DFT results

C<sub>4</sub>H<sub>7</sub>I<sub>2</sub>NS<sub>2</sub> in Cc / r2SCAN / volume: 15.9 Å³/atom [expt.: volume = 15.58 Å³/atom (293 K, diffraction)]
SbNO<sub>2</sub>F<sub>6</sub> in Cmmm / rev-vdW-DF2 (remark: doubtful: two programs disagree under rev-vdW-DF2) / volume: 13.5 Å³/atom
ZnPb<sub>4</sub>Se<sub>5</sub> in R-3m / r2SCAN / hole mass (harmonic mean over directions): 0.152 m_e
YLuN<sub>2</sub> in P-3m1, +1.2% biaxial strain in the (0001) plane / HSE06 / volume: 14.3 Å³/atom
Co<sub>10</sub>CuNi in Cm / EAM (force field) / volume: 11.2 Å³/atom
Cu2Sb-type MnAlGe in P4/nmm, +1% uniaxial strain along [100], other dimensions held / PBEsol / calculated band gap: 0.00 eV [expt.: unstrained MnAlGe (P4/nmm): band gap = 0 eV (metallic, no gap)]
Mn<sub>2</sub>Ir in Fd-3m / r2SCAN / magnetic moment: 0.84 μB/atom
C<sub>7</sub>H<sub>6</sub>Cl<sub>4</sub>N<sub>2</sub>O<sub>2</sub> in Cc, at 2 GPa / HSE06+D3 / calculated smallest direct gap: 3.829 eV
AgIn<sub>8</sub>Bi<sub>2</sub> in C2/m, -1.2% biaxial strain in the (100) plane / PBEsol / longest distance from Bi to its first shell of neighbours: 3.873 Å / strain normal to the (100) plane: 1.961 %
Zr3SiP in Cmcm / r2SCAN / volume: 19.8 Å³/atom
Hg2Zn3S2Te3 in R3m, +3% uniaxial strain along [1-100], other dimensions held / Stillinger-Weber (force field) / energy relative to the unstrained cell: 6.738 meV/atom / uniaxial stress, positive in tension: 2.582 GPa
AsP<sub>3</sub> in R3m, -0.75% biaxial strain in the (0001) plane / r2SCAN+D3(BJ) / volume: 21.3 Å³/atom
UPTe in P4/nmm / N12 (remark: without LO-TO splitting) / highest zone-center phonon: 333 cm-1
TaNbO5 in Cm, +1.5% shear strain between [001] and [010] / MGGAC / calculated band gap: 3.57 eV
Ni2AgIr4 in Imm2 / r2SCAN / volume: 13.8 Å³/atom
HfZrPtS3Se3 in Cm / r2SCAN+D3(BJ) / mean distance from the Pt site to its 6 nearest neighbours: 2.488 Å
Mn<sub>5</sub>Pd in P-3m1 / PBEsol+DMFT / largest lasting moment of a d shell in the paramagnet: 1.032 μB / largest instantaneous moment of a d shell: 2.350 μB / mass enhancement of the quasiparticles: 1.997
Al2Ga4SbPAs4 in Cm / PBEsol / formation energy: -0.31 eV/atom
Ba<sub>3</sub>In<sub>2</sub>As<sub>2</sub>P<sub>2</sub> in Cm, +0.75% biaxial strain in the (001) plane / PBEsol (remark: doubtful: the gap is so narrow that the bands may be crossed or inverted) / calculated smallest direct gap: 0.343 eV
Au2InPd7Sn2 in Cm / r2SCAN+rVV10 / density of states within about 0.4 eV of the Fermi level: 0.405 states/eV per atom
VMo<sub>3</sub>S<sub>7</sub>Se in P3m1, on the lattice of TaMo3S7Se / PBEsol+DMFT / largest lasting moment of a d shell in the paramagnet: 0.519 μB / largest instantaneous moment of a d shell: 1.823 μB / mass enhancement of the quasiparticles: 1.500
potassium pentaselenide in C2/m, at 4 GPa / LDA / calculated smallest direct gap: 0.765 eV
trirutile copper(II) tantalate / HSE06 (remark: doubtful: it includes the strain energy of another functional's geometry) / formation energy: -2.44 eV/atom
Au<sub>2</sub>HgSiSSe<sub>3</sub> in Cm / MACE-MPA-0 (machine-learned potential) / formation energy: -0.19 eV/atom